First-principles data

When Cu2HfIn intermetallic (Fm-3m, No. 225) is calculated with r2SCAN, the calculated band gap is 0.0 eV.

We ran r2SCAN on KPbBP2O8 (Cc, No. 9) and found that its calculated band gap is 5.2 eV.

We ran DD-RSH-CAM with spin-orbit coupling on Cs2LiAl3F12 (R-3m) and found that its calculated band gap is 13.9 eV.

When gamma-Zn3(PO4)2 (P21/c) is calculated with DD-r2SCANH with spin-orbit coupling, the calculated band gap is 7.8 eV.

We ran HSE06 on K2MgGeTe4 (I-42m) and found that its calculated band gap is 1.3 eV.

We ran HSE06 on scandium tin telluride (Sc2SnTe4) (C2/m, No. 12) and found that its calculated band gap is 0.4 eV.

When NaGeN (P6_3mc, No. 186) is calculated with DD-r2SCANH with spin-orbit coupling, the calculated band gap is 3.1 eV.

We ran r2SCAN+rVV10 on vanadium tungsten aluminum carbide (V3WAl2C2) (P3m1, No. 156) and found that its calculated band gap is 0.0 eV.

We ran HSE06 on Sc2GeS (R-3m, No. 166) and found that its calculated band gap is 0.0 eV.

We ran r2SCAN+rVV10 on Tl2AlF5·H2O (Cmcm, No. 63) (spin-restricted) and found that its calculated band gap is 4.3 eV.

We ran HSE06+D3 on ordered ZnTe0.5S0.5 (R3m, No. 160) and found that its calculated band gap is 1.3 eV. Experiment gives ZnTe0.5S0.5 (alloy) a band gap of 2.36 eV.

We ran HSE06 on barium dihydride (Pnma, No. 62) and found that its calculated band gap is 3.8 eV.

We ran DD-r2SCANH with spin-orbit coupling on ordered AgIn0.5Ga0.5Se2 (I-4, No. 82) and found that its calculated band gap is 1.3 eV. In the lab, AgIn0.5Ga0.5Se2 (alloy, I-42d) shows a band gap of 1.4 eV (optical transmission edge).

When MgZn2Se3 (Cc) is calculated with HSE06, the calculated band gap is 2.8 eV.

When magnesium zirconium trioxide (R-3, No. 148) is calculated with HSE06, the calculated band gap is 6.2 eV.

When strontium metagermanate (P-1, No. 2) is calculated with r2SCAN, the calculated band gap is 4.0 eV. Measurements on SrGeO3 (cubic perovskite, Pm-3m) find a band gap of 2.7 eV.

When Ba2Zn2Sb2O (P6_3/mmc, No. 194) is calculated with HSE06, the calculated band gap is 1.1 eV.

We ran HSE06 on ordered Ba0.5Ca0.5ZrO3 (I4mm, No. 107) and found that its calculated band gap is 4.9 eV.

When CdGaPS (R3m) is calculated with HSE06, the calculated band gap is 2.1 eV.

When Ni4SiB (P2_1/m, No. 11) is calculated with r2SCAN, the calculated band gap is 0.0 eV.

When W7MoSe16 (P-6m2) is calculated with an optimally tuned hybrid with spin-orbit coupling, the calculated band gap is 1.3 eV.

When TaSb3O8 (Pc) is calculated with HSE06, the calculated band gap is 3.5 eV.

We ran HSE06 on kesterite Ag2ZnSiSe4 and found that its calculated band gap is 2.0 eV.

When Ga2Si3O8 (P-1, No. 2) (spin-restricted) is calculated with r2SCANh, the calculated band gap is 5.0 eV.

When P2Se3 (P21/c) is calculated with HSE06, the calculated band gap is 2.5 eV.

When AlBN2 (Pmc2_1, No. 26) is calculated with HSE06, the calculated band gap is 5.5 eV.

We ran r2SCAN on titanium niobium carbide (Ti4NbC4) (I4/m, No. 87) and found that its calculated band gap is 0.0 eV.

We ran G0W0 with spin-orbit coupling on Ca3Ge2O7 (Cmc2_1, No. 36) and found that its calculated band gap is 5.2 eV.

We ran r2SCAN on La3BiO6 (P21/c) and found that its calculated band gap is 2.8 eV.

We ran G0W0 with spin-orbit coupling on monoclinic Ba2BiTaO6 and found that its calculated band gap is 3.3 eV. Experiment gives Ba2BiTaO6 (R-3) a band gap of 3.2 eV (film, 40 nm, optical absorption).

We ran HSE06 on barium silver oxide (Ba6AgO2) (C2/m, No. 12) and found that its calculated band gap is 0.0 eV.

We ran r2SCAN+rVV10 on γ-Nb4N3 (I4/mmm) and found that its calculated band gap is 0.0 eV. When NbN0.75 (alloy) is measured, the band gap is 0 eV (metallic, no gap).